{"formula": "PtS4Zr", "sg": "P3m1", "xc": "HSE06@PBE", "computed minimum vertical band gap [eV]": 2.146}
{"formula": "KLiTe", "sg": "P4/nmm", "case": "under biaxial strain of -1.5% in the (001) plane", "xc": "WC", "remark": "doubtful", "mh* (harmonic average over directions) [m_0]": 0.604}
{"formula": "B2 CuZr", "case": "uniaxial [110] strain of +1%", "xc": "EAM (force field)", "average volume per atom [Å3/atom]": 17}
{"formula": "BaBi4CaMg4", "sg": "P2/m", "xc": "rSCAN", "average volume per atom [Å3/atom]": 32}
{"formula": "SrMg2FeH8", "sg": "P-3m1", "xc": "GGA-PBE", "lattice parameter along the a axis [angstrom]": 4.491, "unit-cell edge length c [angstrom]": 6.577, "calculated density [g/cm3]": 2.893, "average nearest-neighbor distance [angstrom]": 1.778, "lab value": "a = 4.517, c = 6.581 Å (powder X-ray diffraction)"}
{"formula": "Cs2CoSe2", "sg": "Ibam", "case": "-0.8% biaxial strain in the (100) plane", "xc": "PET-OMat-S (machine-learned potential)", "remark": "not the ground state", "average volume per atom [Å3/atom]": 36}
{"formula": "tungsten hemiboride", "sg": "I4/mcm", "xc": "r²SCAN", "calculated density [g/cm3]": 17.03, "average nearest-neighbor distance [angstrom]": 2.384, "lattice parameter along the a axis [angstrom]": 5.566, "unit-cell edge length c [angstrom]": 4.764, "mean distance between the tungsten site and the 15 closest atoms [angstrom]": 2.764, "lab value": "density = 17.13 g/cm³ (X-ray density), a = 5.564 Å (tetragonal)"}
{"formula": "MgCdPbGeO6", "sg": "R3", "xc": "GGA-PBEsol", "me* [m_0]": 0.19}
{"formula": "rubidium hydroxide", "sg": "Cmcm", "case": "under biaxial strain of -1% in the (001) plane", "xc": "GGA-PBE", "d_max from Rb to its first coordination shell [angstrom]": 3.235, "(001) out-of-plane strain [%]": 0.481}
{"formula": "BaPbTeSe", "sg": "R3m", "xc": "HSE", "computed minimum vertical band gap [eV]": 1.993}
{"formula": "PtS4Se2Sn2", "case": "two-dimensional crystal, isotropic in-plane strain of -0.8%", "xc": "GGA-PBE", "ionization energy [eV]": 6.2}
{"formula": "Pb3SSe2", "sg": "C2/m", "case": "under biaxial strain of +1.2% in the (001) plane", "xc": "r²SCAN", "computed minimum vertical band gap [eV]": 0.674}
{"formula": "Sc5N4P", "sg": "I4/m", "case": "+1.5% biaxial strain in the (001) plane", "xc": "GGA-PBE", "average DOS within approximately ±0.2 eV of the Fermi level [states/eV per atom]": 0.062, "energy difference ΔE with respect to the unstrained lattice [meV atom⁻¹]": 6.343, "average of the two in-plane principal stresses (tension taken as positive) [GPa]": 5.216}
{"formula": "Cr2Mn2O9Sb2", "sg": "P-3c1", "xc": "r²SCAN", "largest local spin magnetic moment μ_spin [μB]": 4.470}
{"formula": "Mn2PdRh", "sg": "P4/mmm", "xc": "GGA-PBE", "remark": "not the ground state", "average volume per atom [Å3/atom]": 15}
{"formula": "Cl4CsLu", "sg": "R-3m", "xc": "GGA-PBEsol", "average volume per atom [Å3/atom]": 29}